Computed values

MgGeP2 [#33] was studied in r2SCAN+rVV10, where its volume equals 22.0 Å³ per atom.
AlZrTaO6 [#43] was studied in DFT-PBE, where its volume equals 12.7 Å³ per atom.
Within DFT-r2SCAN, Sr2CaNpN4 [#42] is found to have a volume of 16.4 Å³ per atom.
Nb4RhP [P4/mcc] was studied in DFT-r2SCAN, where its volume equals 16.4 Å³ per atom.
CsSi [#15] was studied in r2SCAN+rVV10, where its volume equals 38.3 Å³ per atom. In the lab, CsSi (P-43n) shows a volume of 38.53 Å³/atom (293 K, diffraction).
CdMnIrO6 [#163] was studied in DFT-r2SCAN, where its volume equals 11.7 Å³ per atom.
CuSb [#194] was studied in r2SCAN+rVV10, where its volume equals 19.0 Å³ per atom.
CsFeF4 [P4/mmm] was studied in DFT-r2SCAN, where its volume equals 16.8 Å³ per atom.
beta-tin Ge [I41/amd] was studied in DFT-PBEsol, where its volume equals 18.4 Å³ per atom. Measurements on Ge (Fd-3m) find a volume of 22.64 Å³/atom (298 K, diffraction).
Within DFT-r2SCAN, epsilon-HfH2 [I4/mmm] is found to have a volume of 8.6 Å³ per atom. In experiments on it, the volume is 8.77 Å³/atom (diffraction).
Within DFT-PBE, TaNbTe [#129] is found to have a volume of 22.6 Å³ per atom.
VF2 [#162] was studied in r2SCAN+U, where its volume equals 12.2 Å³ per atom. Experimentally, VF2 (P42/mnm) has a volume of 12.44 Å³/atom (diffraction).
Within DFT-r2SCAN, Cs2AgAs2O7 [#44] is found to have a volume of 25.8 Å³ per atom.
Within r2SCANh, CsLiS [#129] is found to have a volume of 26.0 Å³ per atom.
Within r2SCAN+rVV10, NaLuTe2 [#164] is found to have a volume of 30.2 Å³ per atom.
Within DFT-r2SCAN, Cu3Au-type La3In is found to have a volume of 32.8 Å³ per atom. In the lab, it shows a volume of 32.88 Å³/atom (diffraction).
Within DFT-r2SCAN, CsAuGa [Cmce] is found to have a volume of 37.6 Å³ per atom.
BiMg2AlO6 [#146] was studied in DFT-r2SCAN, where its volume equals 10.6 Å³ per atom.
LiScTiO4 [#74] was studied in DFT-r2SCAN, where its volume equals 11.3 Å³ per atom.
TlTaF6 [#225] was studied in DFT-r2SCAN, where its volume equals 26.2 Å³ per atom.
Bi2Ge7Te10 [#160] was studied in r2SCAN+rVV10, where its volume equals 28.9 Å³ per atom.
Within DFT-r2SCAN, Mg9Mn3N8 [#148] is found to have a volume of 12.1 Å³ per atom.
Within DFT-PBE, half-Heusler LiAlSi is found to have a volume of 17.6 Å³ per atom. Experimentally, it has a volume of 17.38 Å³/atom (diffraction).
Ag2FeIO6 [#148] was studied in r2SCAN+rVV10, where its volume equals 11.4 Å³ per atom.
Within DFT-r2SCAN, monoclinic BiCrO3 is found to have a volume of 11.8 Å³ per atom. In the lab, BiCrO3 (C2/c) shows a volume of 11.77 Å³/atom (50 K, diffraction).
Within r2SCAN+rVV10, Li2CdCl4 [#5] is found to have a volume of 21.8 Å³ per atom.
Within DFT-PBE, BaNiO3 [Pnma] is found to have a volume of 13.8 Å³ per atom. As measured, BaNiO3 (P63mc) has a volume of 13.20 Å³/atom (diffraction).
Within DFT-r2SCAN, Eu2Pd3AuGa4 [#115] is found to have a volume of 19.8 Å³ per atom.
LiSrAlSb2 [#10] was studied in DFT-PBE, where its volume equals 28.3 Å³ per atom.
TlAg3S2 [#12] was studied in DFT-PBE, where its volume equals 24.3 Å³ per atom. Experiment gives TlAg3S2 (Pbcn) a volume of 21.01 Å³/atom (diffraction).
Rb2Si3Cl14 [P-42m] was studied in r2SCAN+rVV10, where its volume equals 34.8 Å³ per atom.
Tl2GeTe3 [#12] was studied in HSEsol, where its volume equals 34.1 Å³ per atom.